First-principles data

GaSc₂N₃ (space group #63), Cmcm atomic arrangement with 22% mixed pairs by r2SCAN → cell volume per atom 12.6 Å³/atom
Ti₂Ni₄ZnAl (space group #164), using the Hf₂Ni₄ZnAl cell parameters by r2SCAN → compression modulus 115 GPa
NaNbS₂ (space group #187) by PBEsol → cell volume per atom 17.6 Å³/atom [observed: NaNbS2 (P63/mmc): volume = 17.81 Å³/atom (diffraction)]
ordered HgSe₀.₅S₀.₅ (space group #115) by PBEsol → cell volume per atom 27.1 Å³/atom
ScBN₂ (space group #12), uniaxial strain ∥ [100]: -1% by r2SCAN → strain energy 1.061 meV/atom, uniaxial stress σ (positive in tension) -3.683 GPa
Mn2Cu3 (space group I4/mmm) by BEEF-vdW (remark: not the ground state) → net spin moment 1.52 μB/atom
wurtzite CdTe (space group P63mc), -1.6% biaxial strain in the (10-10) plane by GLLB-SC → calculated minimum vertical band gap 1.393 eV [observed: CdTe (P63mc): band gap = 1.47 eV (film, UV-Vis absorption)]
Hf2IrPtCu2Al2 (space group Pmmm) by r2SCAN → DOS within ~0.4 eV of EF 0.364 states/eV per atom, ΔE relative to the P-4m2 configuration 110.8 meV/atom